Computed values

CoPt (Pm-3m), at 4 gigapascals
functional: PBEsol
density of states within about 0.2 eV of the Fermi level: 1.646 states/eV per atom
mean Fermi velocity: 2.360 10⁵ m/s
spin polarisation near the Fermi level: -85.74 %
largest spin moment on one atom: 1.960 μB
enthalpy relative to the P-6m2 structure: 141.2 meV/atom
experiment: CoPt (CuAuI type, P4/mmm) at ambient pressure: ordered moment 1.6 μB (for Co, ordered)

Ga₂SeS (P-6m2), at 3 gigapascals
functional: r2SCAN+rVV10
volume: 21.5 Å³/atom

GaSe, 2D form, uniaxial ε = +1% along the shortest lattice translation
functional: PET-OMAD-S (machine-learned potential)
energy relative to the unstrained cell: 0.575 meV/atom
uniaxial stress, positive in tension: 0.614 N/m

Na2Zn3Te4 (P-43m), +0.5% biaxial strain in the (111) plane
functional: MACE-MPA-0 (machine-learned potential)
volume: 31.6 Å³/atom

CdMnSe₂ (C2/m), (010)-plane biaxial strain: +1%
functional: PBEsol
volume: 20.9 Å³/atom

PdCo₃ (Fm-3m)
functional: PBE
remark: doubtful: it includes the strain energy of another functional's geometry
formation energy: 0.20 eV/atom

BeCd₂S₂Se (P3m1)
functional: PBE
elastic constant C13: 39.83 GPa
elastic constant C33: 120.5 GPa
elastic constant C44: 18.29 GPa
Poisson's ratio (Hill average): 0.337
longitudinal speed of sound in a polycrystal: 4.347 km/s
transverse speed of sound in a polycrystal: 2.155 km/s

SnSb₂Te₄, 2D form, +3% equibiaxial in-plane strain
functional: r2SCAN
mean electron effective mass: 0.11 m_e

MnGaAlSe₄, 2D form
functional: SevenNet-0 (machine-learned potential)
formation energy: -0.54 eV/atom

SnGe₉ (Imm2)
functional: GFN1-xTB (tight binding)
volume: 25.0 Å³/atom

ZrWMo₄N₆ (P3m1)
functional: PET-MAD-S 1.6 (machine-learned potential)
remark: without LO-TO splitting
highest zone-center phonon frequency: 570 cm-1

SnSiGe₂ (P3m1), (0001)-plane biaxial strain: +1.6%
functional: PBE
volume: 26.5 Å³/atom

NbVSi₂ (Immm)
functional: vdW-DF-cx
lowest optical phonon at the zone centre (negative if imaginary): -49.20 cm⁻¹

RbMgCoF₆ (Imma)
functional: PBE+U
volume: 15.3 Å³/atom

WMo (Cmmm), under uniaxial strain of +1.5% in the [001] direction
functional: MACE-MPA-0 (machine-learned potential)
lowest optical phonon at the zone centre (negative if imaginary): 147.6 cm⁻¹

VCrSe₂ (C2/m), under uniaxial strain of -2.4% in the [010] direction
functional: PBE
net magnetic moment: 0.00 μB/atom

Co4GeSi3 (R3)
functional: GFN1-xTB (tight binding)
volume: 11.6 Å³/atom

Ag3SBr (R32)
functional: optB88-vdW
remark: doubtful: it includes the strain energy of another functional's geometry
energy relative to the R3 structure: 17.26 meV/atom

Ba₂BiTaO₆ (R-3), (10-10)-plane biaxial strain: +1.5%
functional: PBEsol
theoretical band gap: 2.34 eV
experiment: Ba2BiTaO6 (R-3): band gap 3.2 eV (film, 40 nm, optical absorption)

zinc-blende SnC
functional: LDA
volume: 15.2 Å³/atom

MgZnO₂ (P3m1), under uniaxial strain of -2.25% in the [11-20] direction
functional: PBE
theoretical band gap: 1.34 eV
experiment: MgZnO2 (alloy, P63mc): band gap 4.5 eV (film)

La₂Ni₂I (P-6m2), (11-20)-plane biaxial strain: -2.25%
functional: SCAN
theoretical band gap: 0.00 eV

MnAl₂O₄ (Fd-3m), using the MnV₂O₄ cell parameters
functional: optB86b-vdW+U
net magnetic moment: 0.71 μB/atom

LuNi₂B₂C (I4/mmm), (110)-plane biaxial strain: +2.4%
functional: optB88-vdW
volume: 11.0 Å³/atom

SnGe3Se4 (Pm)
functional: rev-vdW-DF2
theoretical band gap: 0.58 eV

SnGeSi₂O₈ (C2), (100)-plane biaxial strain: +1.2%
functional: PBE
lattice constant a: 7.250 Å
lattice constant b: 7.354 Å
lattice constant c: 7.446 Å
density: 3.141 g/cm³
mean distance to the nearest neighbour: 1.675 Å
shortest distance from Si to its first shell of neighbours: 1.636 Å

CdSe (Fm-3m)
functional: PBEsol
mean Fermi velocity: 4.272 10⁵ m/s

Y2ScInN4 (R-3m), +3% biaxial strain in the (10-10) plane, other dimensions held
functional: PBE
theoretical smallest direct gap: 1.448 eV

Ge₃SeTe₂ (C2/m)
functional: PBEsol
theoretical smallest direct gap: 0.164 eV

CaCdNi₄O₈ (F-43m)
functional: LDA
density of states within about 0.4 eV of the Fermi level: 0.594 states/eV per atom
spin polarisation near the Fermi level: 56.24 %
largest spin moment on one atom: 0.639 μB

BaGa2As2 (P21/c), +2.4% biaxial strain in the (001) plane
functional: PBE0
theoretical smallest direct gap: 2.527 eV

ScInN2 (R-3m), at 4 GPa
functional: PBE
remark: without LO-TO splitting
highest zone-center phonon frequency: 580 cm-1